DFT results

formula; symmetry; case; observed; theory; remark; net magnetic moment μ [μB per atom]
monoclinic calcium vanadium oxide (CaV3O8); C2/m; (110) surface plane, 9.3 Å film; -; r2SCAN; -; 0.08
monoclinic Ru2Co3 intermetallic; C2/m; (100) surface plane, 3.6 Å film; -; mBEEF; -; 1.78
Co21Ni2Pt; Immm; -; -; r2SCAN; -; 1.71
PrAsO4; I41/a; -; -; TASK; -; 0.33
orthorhombic Ni5Cu2Au2 intermetallic; Immm; -; -; PBEsol; -; 0.19
trigonal Er2O2Se; P-3m1; -; -; r²SCAN-L; -; 1.19
ErTiGe; P4/nmm; -; saturation moment per atom = 2.767 μB (polycrystal, in a saturating field, 2 K, magnetisation isotherm up to 7 T); r2SCAN; -; 1.16
CaFe2SiP; -; film with its surfaces parallel to the (100) planes, about 8 Å thick; -; r2SCAN; -; 0.91
monoclinic V2Sn2S5Se3; Cm; 2D slab, 2 layers; -; rVV10; -; 0.09
tetragonal Ir4CoAl5 intermetallic; P4/mmm; (110) surface plane, 8.4 Å film; -; LDA; -; 0.00
M'-DyTaO4(010) surface; -; 5.4 Å film; -; r2SCAN; not the ground state; 0.83
monoclinic MnBiS2Br(100) surface; C2/m; 6.2 Å film; -; r²SCAN+rVV10; not the ground state; 1.00
orthorhombic IrNi5CuAu intermetallic; Immm; -; -; PBEsol; doubtful; 0.17
L12 Mn3Sb; Pm-3m; -; -; rev-vdW-DF2; -; 2.29
cubic Ta2WMn intermetallic; Fm-3m; (110) surface plane, 8.8 Å film; -; r2SCAN; -; 0.37
tetragonal uranium iridium germanide (UIr2Ge2); P4/nmm; -; -; HSE06; not the ground state; 0.49
triclinic MgCdCoAs2O8; P1; -; -; r2SCAN; -; 0.23
Cs2NiBr5; I4mm; -; -; HISS; -; 0.12
monoclinic CoAg3Cu2 intermetallic; C2/m; (110) surface plane, 10.3 Å film; -; vdW-DF-C09; -; 0.28
orthorhombic Fe3Ni2 intermetallic; Pmna; (100) surface plane, 6.0 Å film; -; HSE06; doubtful: the cells may be in different spin or electronic states, so their differences needn't come from the stated change; 2.16
rhombohedral cobalt osmium fluoride (CoOsF6); R-3; (11-20) surface plane, 5.2 Å film; -; r²SCAN+rVV10; -; 0.88
CoFe intermetallic; -; film with its surfaces parallel to the (110) planes, about 8 Å thick, with Ru for the outermost Fe; -; PBEsol; -; 1.90
trigonal manganese gallium germanide (Mn2Ga2Ge); P-3m1; -; -; MVS; -; 1.00
tetragonal MnAl intermetallic; P4/mmm; (101) surface plane, 12.8 Å film; -; PBEsol; -; 1.19